Calculations on Ba4InNbO8 (C2/m) (+3% biaxial strain in the (100) plane) with r²SCAN yield a volume of 17 Å^3/atom.
With PET-OMat-S (machine-learned potential), we obtain for RhMn (P4/mmm, #123) (remark: not the ground state) an E$_{form}$ of -0.1 eV per atom.
With r²SCAN, we obtain for InSc$_{2}$N$_{3}$ (I4/mmm, #139) a Hill-averaged shear modulus G$_{H}$ of 136.4 GPa, a VRH Young's modulus of 334.1 GPa, a C$_{11}$ of 407.6 GPa, a C$_{12}$ of 78.69 GPa and a C$_{13}$ of 126.5 GPa.
Calculations on Pt$_{2}$Al$_{3}$ (P$\bar{3}$m1, #164) with GGA-PBEsol yield a density of electronic states g(E) within roughly 0.2 eV on either side of the Fermi level of 0.173 states/eV per atom.
Calculations on hexagonal H$_{2}$CdO$_{2}$ (-1.5% uniaxial strain along [0001], other dimensions held) with MACE-MPA-0+D3(BJ) (machine-learned potential) (remark: without LO-TO splitting) yield a maximum zone-center phonon frequency (no LO-TO splitting) of 3714 cm^-1. As measured, unstrained H2CdO2 (P-3m1) has a highest zone-centre phonon of 3607 cm⁻¹ (powder, infrared absorption).
Calculations on Cu$_{3}$Zn$_{2}$ (R$\bar{3}$m, #166) (+4.5% biaxial strain in the (0001) plane) with PET-OMAD-S (machine-learned potential) yield an energy relative to the unstrained structure of 26.87 meV atom⁻¹ and a ⟨σ$_{∥}$⟩ (tension positive) of 7.145 GPa.
With GGA-PBE, we obtain for ordered BaZr$_{0.5}$Ti$_{0.5}$O$_{3}$ (Fm$\bar{3}$m, #225) an E$_{form}$ of -3.2 eV per atom.
With GGA-PBEsol, we obtain for ordered GeS$_{0.5}$Te$_{0.5}$ (R$\bar{3}$m, #166) a volume of 22 Å^3/atom.